Lu (P63/mmc): theory against experiment

Electron-phonon coupling
- calculated, r2SCAN: 0.656
- calculated, PBEsol: 0.571
- experiment: 0.31

C13
- calculated, r2SCANh: 12.8 GPa
- calculated, r2SCAN: 17 GPa
- calculated, rVV10: 24.5 GPa
- calculated, LDA: 29 GPa
- calculated, r2SCAN+D4: 17.1 GPa
- calculated, r2SCAN+rVV10: 17.4 GPa
- calculated, PBE: 21.5 GPa
- calculated, BEEF-vdW: 21.4 GPa
- calculated, revPBE: 19.7 GPa
- calculated, PBE0: 11.3 GPa
- calculated, PBE+D3: 22.3 GPa
- calculated, rev-vdW-DF2: 24.1 GPa
- calculated, HSE06: 13.7 GPa
- calculated, PBEsol: 23.49 GPa
- experiment: 28 GPa (hcp, single crystal, 300 K, adiabatic)
- experiment: 27.8 GPa (hcp, single crystal, 198 K)
- experiment: 28.3 GPa (hcp, single crystal, 77.2 K)

C12
- calculated, PBE0: 34 GPa
- calculated, PBEsol: 30.09 GPa
- calculated, r2SCAN+D3: 34.4 GPa
- calculated, rVV10: 31.6 GPa
- calculated, r2SCANh: 34.4 GPa
- calculated, optB88-vdW: 29.4 GPa
- calculated, PET-MAD-S 1.6 (machine-learned potential): 35.04 GPa
- calculated, r2SCAN: 33.1 GPa
- calculated, PBE: 29.1 GPa
- calculated, HSE06: 32.8 GPa
- calculated, LDA: 29.9 GPa
- calculated, AM05: 29.1 GPa
- calculated, r2SCAN+rVV10: 34.4 GPa
- calculated, r2SCAN+D4: 33.9 GPa
- experiment: 32 GPa (single crystal)

Transverse speed of sound
- calculated, r2SCAN+D4: 1.92 km/s
- calculated, PET-OMat-S (machine-learned potential): 1.614 km/s
- calculated, r2SCAN: 1.741 km/s
- calculated, PBEsol: 1.834 km/s
- calculated, PBE: 1.79 km/s
- calculated, vdW-DF3-opt2: 1.82 km/s
- calculated, PBE+D3: 1.84 km/s
- calculated, PET-MAD-S 1.6 (machine-learned potential): 1.395 km/s
- calculated, rev-vdW-DF2: 1.82 km/s
- calculated, r2SCAN+rVV10: 1.92 km/s
- calculated, LDA: 1.84 km/s
- calculated, BLYP: 1.75 km/s
- calculated, rVV10: 1.81 km/s
- calculated, optB88-vdW: 1.81 km/s
- experiment: 1.574 km/s (293 K)

Band gap
- calculated, PBE: 0.00 eV
- calculated, HSE12: 0.00 eV
- calculated, r2SCAN-L: 0.00 eV
- calculated, TPSS: 0.00 eV
- calculated, PBEsol: 0.00 eV
- calculated, vdW-DF2: 0.00 eV
- calculated, HSE06: 0.00 eV
- calculated, WC+SOC: 0.00 eV
- calculated, PW91: 0.00 eV
- calculated, PBEsol+SOC: 0.00 eV
- calculated, LDA: 0.00 eV
- calculated, RPBE+D3: 0.00 eV
- calculated, r2SCAN: 0.00 eV
- calculated, PBEsol+U: 0.00 eV
- experiment: 0 eV (a metal, no gap)

Lattice constant c
- calculated, rVV10: 5.441 Å
- calculated, r2SCAN+D4: 5.591 Å
- calculated, r2SCAN0: 5.677 Å
- calculated, MS2: 5.382 Å
- calculated, r2SCAN: 5.459 Å
- calculated, AM05: 5.38 Å
- calculated, PBEsol: 5.349 Å
- calculated, PBE: 5.469 Å
- calculated, LDA: 5.24 Å
- calculated, optB86b-vdW: 5.377 Å
- calculated, rev-vdW-DF2: 5.384 Å
- calculated, BEEF-vdW: 5.476 Å
- calculated, PBE0: 5.671 Å
- calculated, HSE06: 5.677 Å
- experiment: 5.549 Å (hcp, 297 K)
- experiment: 5.549 Å
- experiment: 5.56 Å (hcp, 298 K)
- experiment: 5.5 Å (293 K)

Shear modulus
- calculated, BEEF-vdW: 31.7 GPa
- calculated, OFR2: 34.9 GPa
- calculated, rev-vdW-DF2: 34.3 GPa
- calculated, r2SCAN: 30.37 GPa
- calculated, AM05: 35.2 GPa
- calculated, PBE: 32.2 GPa
- calculated, PET-OMat-S (machine-learned potential): 25.65 GPa
- calculated, PBEsol: 35.48 GPa
- calculated, PBE0: 40.3 GPa
- calculated, HSE06: 37.6 GPa
- calculated, PET-OMAD-S (machine-learned potential): 27.16 GPa
- calculated, RPBE: 28.8 GPa
- calculated, LDA: 37.8 GPa
- calculated, BLYP: 29.7 GPa
- experiment: 27.2 GPa (hcp)
- experiment: 27.1 GPa (hcp, 300 K)

C44
- calculated, HSE06: 37.4 GPa
- calculated, PET-MAD-S 1.6 (machine-learned potential): 20.13 GPa
- calculated, PBEsol: 34.34 GPa
- calculated, LDA: 36.4 GPa
- calculated, optB88-vdW: 32.4 GPa
- calculated, RPBE: 26.9 GPa
- calculated, r2SCAN+rVV10: 37.2 GPa
- calculated, r2SCAN: 27.71 GPa
- calculated, rev-vdW-DF2: 32.9 GPa
- calculated, PBE0: 39.7 GPa
- calculated, PBE: 30.7 GPa
- calculated, revPBE: 28 GPa
- calculated, r2SCAN0: 41.4 GPa
- calculated, r2SCANh: 39 GPa
- experiment: 27.74 GPa (hcp, single crystal, 147.4 K)
- experiment: 26.8 GPa (single crystal)
- experiment: 26.79 GPa (hcp, single crystal, 300 K)
- experiment: 27.34 GPa (hcp, single crystal, 198 K)

Cohesive energy
- calculated, PBE: 4.17 eV/atom
- calculated, r2SCAN: 4.31 eV/atom
- calculated, r2SCAN+rVV10: 4.59 eV/atom
- experiment: 99 kcal/mol, or 4.29 eV per atom (hcp, atomization enthalpy at 298 K)
- experiment: 102.2 kcal/mol, or 4.432 eV per atom (hcp, heat of sublimation)

C33
- calculated, PET-OMAD-S (machine-learned potential): 98.36 GPa
- calculated, LDA: 112 GPa
- calculated, PBEsol: 101.6 GPa
- calculated, MS2: 103 GPa
- calculated, PBE: 94 GPa
- calculated, revPBE: 87.7 GPa
- calculated, HSE06: 113 GPa
- calculated, PBE0: 123 GPa
- calculated, RPBE: 85.4 GPa
- calculated, revPBE+D3: 102 GPa
- calculated, rVV10: 101 GPa
- calculated, r2SCAN+rVV10: 103 GPa
- calculated, AM05: 101 GPa
- calculated, r2SCAN: 90.4 GPa
- experiment: 80.9 GPa (295 K, measured values compiled by Hearmon)
- experiment: 80.86 GPa (hcp, single crystal, 300 K, adiabatic)